Calculated properties

We ran DFT (PBEsol) on CuGeNO [No. 26] and found that its mean atomic volume is 13 Å3/atom.

When CaPdPtGe2 [I-4m2] is calculated with r2SCAN+SOC, the mean atomic volume is 19 Å3/atom.

We ran r2SCAN meta-GGA on RhInBi intermetallic [No. 216] and found that its mean atomic volume is 23 Å3/atom.

When Al8CuGd2Ge4Pt [No. 12] is calculated with MACE-MPA-0 (machine-learned potential), the mean atomic volume is 20 Å3/atom.

When rutile VO2 [P42/mnm] is calculated with r2SCAN meta-GGA, the mean atomic volume is 10 Å3/atom. Measurements on it find a volume of 9.77 Å³/atom (diffraction).

We ran DFT (PBEsol) on ZrTi2Nb6 intermetallic [No. 12] and found that its mean atomic volume is 18 Å3/atom.

When thallium nickelate (TlNiO3) [No. 62] is calculated with r2SCAN meta-GGA, the mean atomic volume is 11 Å3/atom. Experimentally, TlNiO3 (P21/c) has a volume of 10.66 Å³/atom (diffraction).

When Y5ScCu4 intermetallic [No. 123] is calculated with PET-OMat-S (machine-learned potential), the mean atomic volume is 22 Å3/atom.

We ran MACE-MPA-0 (machine-learned potential) on ordered In0.4Al0.6P [No. 160] and found that its mean atomic volume is 23 Å3/atom.

We ran PET-OMat-S (machine-learned potential) on α-lithium azide and found that its mean atomic volume is 11 Å3/atom.

We ran DFT (PBEsol) on HgGeSb2 [I-42d] and found that its mean atomic volume is 31 Å3/atom.

We ran r2SCAN meta-GGA on LuVO3 (lutetium vanadium oxide) [No. 62] and found that its mean atomic volume is 11 Å3/atom.

We ran SevenNet-l3i5 (machine-learned potential) on CrPdAg2 [P4/mmm] (remark: doubtful: it relaxed to a cell whose proportions differ from the given one's by over 8%) and found that its mean atomic volume is 17 Å3/atom.

We ran DFT (PBEsol) on CaMnSb2 (calcium manganese antimonide) [No. 129] (remark: not the ground state) and found that its mean atomic volume is 24 Å3/atom.

We ran r2SCAN+D3(BJ)-ATM on KLuO2 (potassium lutetium oxide) [No. 194] and found that its mean atomic volume is 15 Å3/atom.

We ran DFT (PBEsol) on HI2K [No. 140] and found that its mean atomic volume is 33 Å3/atom.

When Ni4Au2CuAg2 intermetallic [No. 12] is calculated with DFT (PBEsol), the mean atomic volume is 13 Å3/atom.

We ran DFT (PBEsol) on Ge2MoSi4W2 [No. 42] and found that its mean atomic volume is 14 Å3/atom.

We ran PET-OMAD-S+D3(BJ) (machine-learned potential) on CdBr2 [C2/m] and found that its mean atomic volume is 27 Å3/atom.

When Ba2IrO4 (barium iridium oxide) [No. 139] is calculated with r2SCAN meta-GGA, the mean atomic volume is 15 Å3/atom.

When CaGe8Mg3O20 [No. 6] is calculated with r2SCAN meta-GGA, the mean atomic volume is 10 Å3/atom.

When ZrTiCo2Ni12 intermetallic [No. 139] is calculated with EAM (force field), the mean atomic volume is 12 Å3/atom.

When Zr3TiFe2As3 (zirconium titanium iron arsenide) [No. 38] is calculated with r2SCAN meta-GGA, the mean atomic volume is 17 Å3/atom.

When MgZn2-type Ni2U is calculated with SevenNet-0 (machine-learned potential), the mean atomic volume is 14 Å3/atom. In experiments on it, the volume is 14.69 Å³/atom (diffraction).

We ran MACE-MPA-0+D3(BJ) (machine-learned potential) on wolframite InTaO4 [P2/c] and found that its mean atomic volume is 12 Å3/atom. In the lab, InTaO4 (P2/c) shows a volume of 11.98 Å³/atom (diffraction).

We ran DFT (PBEsol) on Ba2Cu2O3 (barium copper oxide) [No. 2] and found that its mean atomic volume is 20 Å3/atom.

When Ir2PtRu3Sn3Ti3 [No. 44] is calculated with r2SCAN meta-GGA, the mean atomic volume is 16 Å3/atom.

When C16N8H48BrCl3 [P1] is calculated with DFT (PBEsol) (remark: doubtful: the cell isn't fully relaxed), the mean atomic volume is 9 Å3/atom.

We ran DFT (PBEsol) on IrPd8 intermetallic [No. 139] and found that its mean atomic volume is 14 Å3/atom.

When PuCu2Si2 (plutonium copper silicide) [No. 139] is calculated with PET-OMat-S (machine-learned potential) (remark: not the ground state), the mean atomic volume is 16 Å3/atom.

When Ba2PtCuZn6 intermetallic [No. 166] is calculated with DFT-LDA, the mean atomic volume is 20 Å3/atom.

We ran DFT (PBEsol) on Hf3CoPt2Ge3 (hafnium cobalt platinum germanide) [No. 38] and found that its mean atomic volume is 16 Å3/atom.